{"compound": "CaCoO2", "space_group": "P4/mmm", "system": "+2% uniaxial strain along [100]", "method": "PET-OMat-S (machine-learned potential)", "volume [Å³/atom]": 12.4}
{"compound": "BiNaSSe", "space_group": "I4₁md, #109", "system": "(110) plane strained biaxially by -1.5%, remaining dimensions unchanged", "method": "PBEsol", "remark": "doubtful: the k-points may have missed a band edge, or a crossing of bands", "mean electron mass [m_e]": 0.12}
{"compound": "CdI₄Pb", "space_group": "R3̄m, #166", "method": "r2SCAN+rVV10", "hole mass (harmonic mean over directions) [m_e]": 1.075, "shear modulus (Hill average) [GPa]": 7.57, "Young's modulus (Hill average) [GPa]": 19.68, "elastic constant C11 [GPa]": 33.22, "elastic constant C12 [GPa]": 14.77}
{"compound": "B3 aluminium phosphide", "method": "LDA", "bulk modulus [GPa]": 90, "experiment": "bulk modulus 95 GPa"}
{"compound": "Cu₄Zn", "space_group": "P6̄m2, #187", "system": "applied [0001]–[112̄0] shear of +5.4%", "method": "PET-OMAD-S (machine-learned potential)", "energy relative to the unstrained cell [meV/atom]": 4.805, "shear stress [GPa]": 2.416}
{"compound": "C₅Si₃Ti₂", "space_group": "R3m, #160", "method": "PBE", "density [g/cm³]": 3.445, "mean distance to the nearest neighbour [Å]": 1.925, "lattice constant a [Å]": 3.184, "lattice constant c [Å]": 39.52, "mean distance from the Ti site to its 4 nearest neighbours [Å]": 2.018}
{"compound": "Na2NiCl4", "space_group": "I41/amd", "method": "PBEsol", "remark": "doubtful", "spin polarisation near the Fermi level [%]": -99.71}
{"compound": "TiMoNb3Ru5", "space_group": "Pm", "system": "+2% uniaxial strain along [100]", "method": "PBE", "density of states within about 0.2 eV of the Fermi level [states/eV per atom]": 0.725, "energy relative to the unstrained cell [meV/atom]": 4.471, "uniaxial stress, positive in tension [GPa]": 4.477}
{"compound": "ordered In₀.₂₅Al₀.₇₅As", "space_group": "P4̄3m, #215", "system": "+2.25% uniaxial strain parallel to [001]", "method": "B3LYP", "calculated smallest direct gap [eV]": 2.291}
{"compound": "Ti2Ta2Si3Ge", "space_group": "Pmm2", "system": "+1.2% biaxial strain in the (001) plane", "method": "PBE", "density of states within about 0.2 eV of the Fermi level [states/eV per atom]": 0.518}
{"compound": "CN₄Ti₅", "space_group": "R3̄m, #166", "system": "(112̄0) in-plane biaxial strain of -1%", "method": "GFN1-xTB (tight binding)", "energy relative to the unstrained cell [meV/atom]": 2.295, "mean in-plane stress, positive in tension [GPa]": -4.237}
{"compound": "β′-AgZn", "space_group": "Pm3̄m, #221", "method": "PBEsol", "density [g/cm³]": 9.473, "mean distance to the nearest neighbour [Å]": 2.702, "lattice constant a [Å]": 3.120, "mean distance from the Zn site to its 8 nearest neighbours [Å]": 2.702, "experiment": "a = 3.156 Å (CsCl type)"}
{"compound": "CuFeY", "space_group": "Imma, #74", "method": "PBE", "calculated band gap [eV]": 0.00}
{"compound": "vanadium dioxide (VO₂)", "space_group": "I4₁/amd, #141", "method": "SevenNet-l3i5 (machine-learned potential)", "volume [Å³/atom]": 11.5, "experiment": "VO2 (P21/c): volume 9.84 Å³/atom (diffraction)"}
{"compound": "PbTiO4", "space_group": "Cmmm", "method": "PBEsol", "energy of formation [eV/atom]": -1.96}
{"compound": "tungsten(VI) oxide (WO₃)", "space_group": "Pm3̄m, #221", "system": "uniaxial strain ∥ [110]: -1.5%, transverse dimensions constant", "method": "PBEsol", "remark": "without LO-TO splitting", "top optical phonon [cm-1]": 603}
{"compound": "O₆Sr₂TiZr", "space_group": "I4/m, #87", "system": "-0.5% uniaxial strain parallel to [001]", "method": "r²SCAN", "static permittivity": 75.7}
{"compound": "elemental silver (Ag)", "method": "LDA", "elastic constant C44 [GPa]": 60.39, "experiment": "C44 46.1 GPa (A1, single crystal, 298 K, adiabatic)"}
{"compound": "TaP", "space_group": "I41md", "system": "-2.4% uniaxial strain along [100]", "method": "PET-OMAD-S (machine-learned potential)", "energy relative to the unstrained cell [meV/atom]": 6.509, "uniaxial stress, positive in tension [GPa]": -5.712}
{"compound": "Co₇Mo₃Nb₂W", "space_group": "R3m, #160", "system": "(112̄0) in-plane biaxial strain of +1.5%", "method": "PBEsol", "net moment [μB/atom]": 0.14}
{"compound": "Mg₂SeTe₃Zn₂", "space_group": "Fmm2, #42", "method": "PET-OMAD-S (machine-learned potential)", "lowest optical phonon at the zone centre (negative if imaginary) [cm⁻¹]": 52.07}
{"compound": "N₃TaTiV", "space_group": "Imm2, #44", "method": "LDA", "remark": "doubtful: it includes the strain energy of another functional's geometry", "energy of formation [eV/atom]": -1.61}
{"compound": "MgTe3", "space_group": "P-421m", "method": "LDA", "mean electron mass [m_e]": 0.15}
{"compound": "CdCoH₃", "space_group": "Cmcm, #63", "system": "external pressure of 4 GPa", "method": "r2SCAN+rVV10", "density of states within about 0.2 eV of the Fermi level [states/eV per atom]": 0.139}
{"compound": "BrClCoH₄O₂", "space_group": "Cm, #8", "system": "ferromagnetic (110) planes stacked antiferromagnetically", "method": "LDA+U", "net moment [μB/atom]": 0.00}
{"compound": "InO₃W", "space_group": "Pm3̄m, #221", "method": "PET-OMat-S (machine-learned potential)", "volume [Å³/atom]": 13.5}
{"compound": "Gd₃O₇Re", "space_group": "Cmcm, #63", "method": "PBE+U", "lattice constant a [Å]": 10.75, "lattice constant b [Å]": 7.520, "lattice constant c [Å]": 7.521, "experiment": "a = 10.593, b = 7.396, c = 7.453 Å (diffraction, on the paper's own axes)"}
{"compound": "W3MoS8", "space_group": "P-6m2", "system": "+0.5% uniaxial strain along [1-100]", "method": "PBE+D3(BJ)", "volume [Å³/atom]": 17.5}
{"compound": "BaCaHfO₆Zr", "space_group": "Pmmm, #47", "method": "MACE-MPA-0 (machine-learned potential)", "energy of formation [eV/atom]": -3.38}
{"compound": "CaCu5-type LaCo5", "space_group": "P6/mmm", "system": "+2% biaxial strain in the (0001) plane", "method": "LDA", "density of states within about 0.2 eV of the Fermi level [states/eV per atom]": 1.819, "spin polarisation near the Fermi level [%]": -76.18, "largest spin moment on one atom [μB]": 1.509, "experiment": "unstrained LaCo5 (P6/mmm): ordered moment 1.76 μB (for Co, 293 K, time-of-flight neutron powder diffraction)"}
{"compound": "ClNa₃O", "space_group": "Pm3̄m, #221", "system": "(001) in-plane biaxial strain of -2%", "method": "r²SCAN", "remark": "without LO-TO splitting", "top optical phonon [cm-1]": 472}
{"compound": "LuAlO3", "space_group": "R3c", "method": "PBEsol", "volume [Å³/atom]": 9.9}